Crystal, Symmetry, Method, Remark, Calculated energy gap [eV], lab value
monoclinic Ca₂Cs₃PaS₆, "C2/m, #12", HSE, -, 3.48, -
PaUS4, I41/amd, HSE, -, 1.21, -
tetragonal GeSb₄Sn₅, "I4/mmm, #139", HSE, -, 0.00, -
Li3Y2AlS6, C2/m, r²SCAN, -, 2.33, -
monoclinic Ba₂Cm(BO₃)₂Cl, "P2₁/m, #11", HSE, -, 5.13, -
C12H8Cl2N2O5, P-1, HSE, -, 2.44, -
trigonal Cl₇Pu₃Te, "P3m1, #156", HSE, -, 2.72, -
hexagonal CrMn₂, "P6₃/mmc, #194", r²SCAN, -, 0.00, -
orthorhombic BiCa₂SbZn, "Pmmn, #59", r2SCAN+rVV10, -, 0.10, -
monoclinic NH₄Sm(C₂O₄)(SO₄)·H₂O, "P2₁/c, #14", r2SCAN+rVV10, 4f levels left out, 3.93, -
monoclinic C₁₂H₁₀Cl₂N₆S₂Zn, "C2/c, #15", HSE, -, 2.83, -
orthorhombic CsRb₃Se₂, "Pmc2₁, #26", HSE, -, 2.82, -
Tl2Pb3ThTe6, C2/m, r2SCAN+rVV10, -, 1.32, -
BaMn3(BO3)4, R32, HSE, -, 0.00, -
Ba3ScZr2O9, P-3m1, r²SCAN, -, 0.00, -
monoclinic Cs₂IrO₆Rb₃, "C2/m, #12", HSE, -, 0.92, -
tetragonal HgRb₂SnTe₄, "I4̄2m, #121", HSE, -, 1.24, -
monoclinic Cl₄PuTl, "C2/c, #15", HSE, -, 3.43, -
cubic BaHfNbO₆Sr, "F4̄3m, #216", r²SCAN, -, 0.00, -
orthorhombic Ba₂Np₂O₇, "Imma, #74", r²SCAN, -, 0.67, -
triclinic C₆H₆LaNO₈S, "P1̄, #2", r2SCAN+rVV10, -, 3.24, -
monoclinic Cl₆CrLiRb, "C2, #5", r2SCAN+U+rVV10, -, 0.12, -
tetragonal chromium orthoniobate, "I4₁md, #109", HSE, -, 3.58, "CrNbO4 (alloy, P42/mnm): band gap = 2.39 eV (UV-vis diffuse reflectance)"
triclinic Cl₉TeW, "P1̄, #2", HSE, -, 1.17, -